We ran r2SCAN on monoclinic Pt₂Mg₂Ge [#15] and found that its shear modulus is 35.7 GPa, its Young modulus is 95.5 GPa, its Poisson ratio (ν) is 0.34, its calculated density is 9.73 g cm⁻³, its B is 91.6 GPa and its universal anisotropy is 1.4.
When C3H10ClN3S [P-1] is calculated with r²SCAN+rVV10, the n(S 3p) per atom summed over filled states is 4.4, the occupied S 3p band centre relative to the VBM is -1.61 eV, the n(Cl 3p) per atom summed over filled states is 5.7 and the occupied Cl 3p band centre relative to the VBM is -1.68 eV.
When tetragonal Co₃Fe [#139] is calculated with r2SCAN, the bulk modulus is 202 GPa.
When Rb2TlGeBr5 [Cmc21] is calculated with r²SCAN+rVV10, the E above hull is 36 meV/atom, the cohesive energy is 3.00 eV per atom, the calculated density is 4.61 g cm⁻³ and the formation energy E_f calculated with spin–orbit coupling (SOC) is -1.262 eV per atom.
We ran r2SCAN on tetragonal Pt₅Rh [#123] and found that its D(EF) with spin-orbit interaction is 1.42 per eV per atom and its cohesion energy calculated with SO coupling is 5.18 eV per atom.
When K2InCl3 [Pmmn] is calculated with r²SCAN+rVV10, the shortest In–Cl bond length is 2.73 angstrom and the shortest K–Cl bond length is 3.09 angstrom.
We ran HSE06 on monoclinic W₂LaTlO₈ [#12] and found that its calculated minimum direct energy gap is 4.07 eV, its calculated band gap with SOC is 3.96 eV and its calculated direct band gap with SOC is 4.00 eV.
We ran r²SCAN+rVV10 on hexagonal BiTeBr [#186] and found that its E above hull is 0.0 meV/atom, its cohesive energy is 2.73 eV per atom, its calculated density is 6.56 g cm⁻³ and its formation energy E_f calculated with spin–orbit coupling (SOC) is -0.473 eV per atom. Experimentally, BiTeBr (P3m1) has a density of 6.65 g/cm³ and a formation enthalpy of -127.2 kJ/mol (298 K, from decomposition vapour pressure data).